We ran r²SCAN+D4 on ScTe3 (P-3m1) and found that its ΔE_f is -0.80 eV atom⁻¹.

When Pb3Se2S (Cmcm) is calculated with r²SCAN+rVV10, the ΔE_f is -0.64 eV atom⁻¹.

When Sc5Te4Se4 (P2/c) is calculated with r²SCAN+rVV10, the ΔE_f is -1.56 eV atom⁻¹.

When HoCoGa5 (P4/mmm) is calculated with DFT (r2SCAN), the ΔE_f is -0.46 eV atom⁻¹.

When Rb9Ti2O9 (P-1) is calculated with DFT (r2SCAN), the ΔE_f is -2.09 eV atom⁻¹.

We ran DFT (r2SCAN) on V4Zn2C3 (P-3m1) and found that its ΔE_f is -0.45 eV atom⁻¹.

When LiCuO2 (P21/m) is calculated with r²SCAN+U+rVV10, the ΔE_f is -1.23 eV atom⁻¹.

When YNi2Si2 (I4/mmm) is calculated with DFT (r2SCAN), the ΔE_f is -0.87 eV atom⁻¹.

When TiTa4N5 (R-3m) is calculated with DFT (r2SCAN), the ΔE_f is -1.45 eV atom⁻¹.

When RbGaSe3 (Cc) is calculated with r²SCAN+rVV10, the ΔE_f is -0.89 eV atom⁻¹.

When Zr2AlSi2 (Immm) is calculated with DFT (r2SCAN), the ΔE_f is -0.79 eV atom⁻¹.

When CuPt-ordered GaAlAs2 (R3m) is calculated with hybrid DFT (HSE06), the ΔE_f is -0.53 eV atom⁻¹.

When YCuI4 (P4/nbm) is calculated with r²SCAN+D4, the ΔE_f is -1.04 eV atom⁻¹.

We ran DFT (r2SCAN) on TmRhGa (Pnma) and found that its ΔE_f is -0.99 eV atom⁻¹.

We ran DFT (r2SCAN) on Ga4As2O9 (Pmc21) and found that its ΔE_f is -1.78 eV atom⁻¹.

We ran r²SCAN+rVV10 on GeSi4H2Cl (C2/m) and found that its ΔE_f is -0.18 eV atom⁻¹.

When CsSnP3 (R-3m) is calculated with vdW-DF-cx, the ΔE_f is -0.30 eV atom⁻¹.

When BaPtAl (P4/nmm) is calculated with DFT (r2SCAN), the ΔE_f is -0.90 eV atom⁻¹.

We ran r²SCAN+rVV10 on Be4PoTe3 (P-43m) and found that its ΔE_f is -0.37 eV atom⁻¹.

We ran DFT (r2SCAN) on KEr2CuS4 (Cmcm) and found that its ΔE_f is -1.93 eV atom⁻¹.

We ran DFT (r2SCAN) on orthorhombic perovskite potassium niobium oxide and found that its ΔE_f is -2.78 eV atom⁻¹. As measured, it has a formation enthalpy of -1336 kJ/mol, or -2.769 eV/atom (orthorhombic perovskite, powder, 298 K, oxide melt solution calorimetry with thermochemical cycle).

When KNaLa2V2O8 (P4mm) is calculated with DFT (r2SCAN), the ΔE_f is -2.95 eV atom⁻¹.

When CsSrRu3IrAs4 (Pmm2) is calculated with DFT (r2SCAN), the ΔE_f is -0.66 eV atom⁻¹.

When PbNbF6 (R-3m) is calculated with DFT (r2SCAN), the ΔE_f is -2.97 eV atom⁻¹.